{"compound": "Al2Br8Fe", "space_group": "C2/m, no. 12", "method": "HSE06", "calculated least direct gap [eV]": 4.00}
{"compound": "ClF5O2Rh", "space_group": "P2_1/c, no. 14", "method": "r²SCAN+rVV10", "calculated least direct gap [eV]": 0.48}
{"compound": "EuMg2Bi2", "space_group": "P-3m1", "method": "r²SCAN+rVV10", "calculated least direct gap [eV]": 0.40, "calculated band gap with spin-orbit coupling [eV]": 0.00, "expt.": "band gap 0.3 eV (powder, thermal gap from Arrhenius fit of intrinsic resistivity)"}
{"compound": "Cs3PaSr2Te6", "space_group": "C2/m, no. 12", "method": "r²SCAN+rVV10", "calculated least direct gap [eV]": 1.51, "calculated band gap with spin-orbit coupling [eV]": 1.30}